Calculated properties

Formula	Symmetry	Case	Theory	Cell volume per atom [Å^3/atom]	experimental value
LT-zirconium molybdate	-	+2% axial strain in the [010] direction	r2SCAN	18.3	unstrained ZrMo2O8 (Pmn21): volume 17.87 Å³/atom (diffraction)
BaAsO3	Fm-3m, No. 225	-	LDA	12.6	-